Simulation summary

compound; symmetry; system; functional; result; experiment
ordered In0.5Ga0.5N; P3m1; +3% (0001) biaxial strain; DFT (PBEsol); "lattice parameter a 3.454 angstrom; lattice parameter c 16.20 angstrom; mass density 6.325 g/cm3; average nearest-neighbour interatomic distance 2.023 angstrom; minimum first-shell coordination distance d_min of Ga 1.932 angstrom; d_max from Ga to its first coordination shell 2.068 angstrom"; -
B4Co2Lu4Ni11; Cmmm; -; DFT (PBE); "lattice parameter a 11.83 angstrom; length of lattice vector b 12.06 angstrom; lattice parameter c 3.834 angstrom"; -
GePdPtSi; Pm; -3.6% uniaxial strain parallel to [001]; DFT (r2SCAN); "lattice parameter a 6.172 angstrom; length of lattice vector b 3.661 angstrom; lattice parameter c 10.95 angstrom; mass density 10.80 g/cm3; average nearest-neighbour interatomic distance 2.433 angstrom; minimum first-shell coordination distance d_min of Ge 2.458 angstrom"; -
BCNi4; I422; -; DFT (PBEsol); "lattice parameter a 4.836 angstrom; lattice parameter c 4.314 angstrom; mass density 8.480 g/cm3; average nearest-neighbour interatomic distance 2.087 angstrom"; -
Ta3NbO10; Amm2; -; DFT (PBEsol); "lattice parameter a 7.143 angstrom; length of lattice vector b 7.135 angstrom; lattice parameter c 9.469 angstrom; mass density 5.477 g/cm3; average nearest-neighbour interatomic distance 1.866 angstrom; minimum first-shell coordination distance d_min of Nb 1.855 angstrom"; -
H5K3Zn; I4/mcm; -; DFT (PBEsol); "lattice parameter a 7.347 angstrom; lattice parameter c 10.99 angstrom; mass density 2.101 g/cm3; average nearest-neighbour interatomic distance 2.116 angstrom; minimum first-shell coordination distance d_min of H 1.643 angstrom; d_max from H to its first coordination shell 2.748 angstrom"; a = 7.582, c = 11.167 Å (diffraction)
GeSi14C; P3m1; +0.8% uniaxial strain along [11-20]; DFT (PBEsol); "lattice parameter a 3.749 angstrom; lattice parameter c 24.88 angstrom; mass density 2.607 g/cm3; average nearest-neighbour interatomic distance 2.267 angstrom; minimum first-shell coordination distance d_min of Si 1.927 angstrom; d_max from Si to its first coordination shell 2.396 angstrom"; -
O2Si; C222_1; -1.5% (100) biaxial strain; DFT (r2SCAN); "lattice parameter a 4.906 angstrom; length of lattice vector b 8.711 angstrom; lattice parameter c 8.081 angstrom; mass density 2.311 g/cm3; average nearest-neighbour interatomic distance 1.606 angstrom; minimum first-shell coordination distance d_min of Si 1.599 angstrom"; "O2Si (C2221): a = 5.034, b = 8.755, c = 8.212 Å (diffraction, on the paper's own axes); unstrained O2Si (α-tridymite, C2221): density 2.26 g/cm³ (natural mineral)"